Computed values

Calculations on dreyerite (bismuth orthovanadate) (ε_[110] = -1.2%, uniaxial) with GLLB-SC yield a hole mass (harmonic mean over directions) of 0.884 m_e. With MS2, we obtain for rock-salt germanium(II) sulfide [No. 225] a volume of 19 Å³/atom. Experiment gives GeS (Pnma) a volume of 20.48 Å³/atom (diffraction). With r2SCAN+rVV10, we obtain for ZrSnS$_3$Se [No. 156] (+1.5% (0001) biaxial strain) a calculated smallest direct gap of 1.629 eV. Calculations on BiI$_3$ (bismuth iodide) [No. 147] (+1.2% (0001) biaxial strain) with HSE06@PBE yield a calculated smallest direct gap of 3.092 eV. Experiment gives unstrained BiI3 (R-3) a smallest direct gap of 1.96 eV (single crystal, spectroscopic ellipsometry). Calculations on chalcopyrite copper indium disulfide with AM05 yield a volume of 21 Å³/atom. Experiment gives it a volume of 21.04 Å³/atom (diffraction). Calculations on Na$_3$SI [No. 221] (R32 starting configuration) with hybrid DFT (HSE06) (remark: doubtful: it includes the strain energy of another functional's geometry) yield an energy relative to the Pm-3m structure of -0.18 meV/atom. Calculations on NiMo3 [P2/m] with DFT (PBEsol) (remark: without LO-TO splitting) yield a top optical phonon of 249 cm-1. With revPBE, we obtain for KNbO$_3$ (potassium niobium oxide) [No. 38] (-0.75% (100) biaxial strain) a calculated band gap of 1.9 eV. Calculations on Li$_3$SrAlTe$_4$ [No. 215] with DFT (PBE) yield a lowest optical phonon at the zone centre (negative if imaginary) of 46.09 cm⁻¹, a mean electronic relative permittivity of 5.624, a long-wavelength refractive index (mean over directions) of 2.372 and a birefringence (extraordinary less ordinary index) of 0.000. With DFT-LDA, we obtain for Co$_4$TiAl$_3$ [No. 229] (remark: doubtful) an energy of formation of -0.7 eV/atom. With DFT (PBEsol), we obtain for AlCo [No. 129] a volume of 12 Å³/atom. With AM05, we obtain for Sc2CO [P-6m2] a density of states within about 0.2 eV of the Fermi level of 0.076 states/eV per atom. Calculations on TaMoS3Se [P3m1] (+1.6% biaxial strain in the (0001) plane) with rev-vdW-DF2 yield a strain normal to the (0001) plane of -0.617 %. With PBE+D3(BJ), we obtain for CuSe (copper monoselenide) [No. 129] (ε_[110] = -0.8%, uniaxial) a volume of 18 Å³/atom. Experimentally, unstrained CuSe (P63/mmc) has a volume of 19.31 Å³/atom (diffraction). With DFT (PBEsol), we obtain for ordered Ba$_{0.5}$Sr$_{0.5}$ZrO$_3$ [No. 123] (+3% biaxial strain parallel to (001), zero out-of-plane strain) a mean electron mass of 0.51 m_e. Calculations on zinc-blende aluminium arsenide (-1.5% (110) biaxial strain) with DFT-LDA yield an energy relative to the unstrained cell of 4.947 meV/atom and a mean in-plane stress, positive in tension of -2.389 GPa. With PET-OMat-S (machine-learned potential), we obtain for Cs2 I6 Li1 Sb1 [P4/mmm] a shear modulus (Hill average) of 5.43 GPa, a Young's modulus (Hill average) of 14.07 GPa, an elastic constant C11 of 33.93 GPa, an elastic constant C12 of 6.20 GPa, an elastic constant C13 of 5.20 GPa and an elastic constant C33 of 13.12 GPa. Calculations on TiSiO4 [Cmmm] with hybrid DFT (HSE06) yield a calculated smallest direct gap of 2.661 eV. With DFT (r2SCAN), we obtain for ordered InSe$_{0.25}$S$_{0.75}$ [No. 6] a volume of 26 Å³/atom. With PBE+D3(BJ), we obtain for AgBiS2 [R-3m] an energy of formation of -0.4 eV/atom. In the lab, AgBiS2 (phase not stated) shows a formation enthalpy of -118.6 kJ/mol, or -0.3073 eV/atom (298 K, EMF). With PBE+D3(BJ), we obtain for MoReSn$_2$S$_8$ [No. 156] (-1% (0001) biaxial strain) a volume of 19 Å³/atom. Calculations on HfZrO4 [Pmmn] with GW (G0W0@PBEsol) yield a calculated band gap of 6.0 eV. With DFT (PBE), we obtain for KTaF$_6$ (potassium hexafluorotantalate(V)) [No. 132] a volume of 18 Å³/atom. With DFT (r2SCAN), we obtain for Cd$_3$STe$_2$ [No. 8] (+1.2% (001) biaxial strain) a lattice constant a of 19.66 Å, a lattice constant b of 4.537 Å, a lattice constant c of 8.897 Å, a density of 5.377 g/cm³, a mean distance to the nearest neighbour of 2.678 Å and a shortest distance from S to its first shell of neighbours of 2.562 Å. With SevenNet-0 (machine-learned potential), we obtain for MoCuCo$_2$ [No. 123] (remark: doubtful: it relaxed to a cell whose proportions differ from the given one's by over 8%) a bulk modulus of 224 GPa. With DFT (PBEsol), we obtain for HfNbCSi [R3m] a density of 8.912 g/cm³, a mean distance to the nearest neighbour of 2.336 Å, a lattice constant a of 3.176 Å, a lattice constant c of 19.93 Å and a mean distance from the Hf site to its 3 nearest neighbours of 2.225 Å. Calculations on ordered HfS$_{0.25}$Se$_{1.75}$ [No. 8] (+1.2% (100) biaxial strain) with PBE+D3(BJ) yield a calculated band gap of 0.4 eV. With DFT (r2SCAN), we obtain for Cu$_3$NbSe$_2$S$_2$ [No. 35] an energy of formation of -0.7 eV/atom. Calculations on CaZrO$_2$I$_2$ [No. 99] (external pressure of 1 GPa) with PBE+D3(BJ) yield a mean electron mass of 0.77 m_e. With DFT (PBE), we obtain for ordered PbS$_{0.6}$Te$_{0.4}$ [No. 166] (remark: doubtful) a hole mass (harmonic mean over directions) of 0.134 m_e. With DFT (r2SCAN), we obtain for CaMn$_3$Si$_4$O$_{12}$ [No. 204] a net moment of 0.2 μB/atom. Calculations on ReMoS$_2$Te$_2$ [No. 156] with LDA (VWN) yield a density of states within about 0.2 eV of the Fermi level of 0.472 states/eV per atom.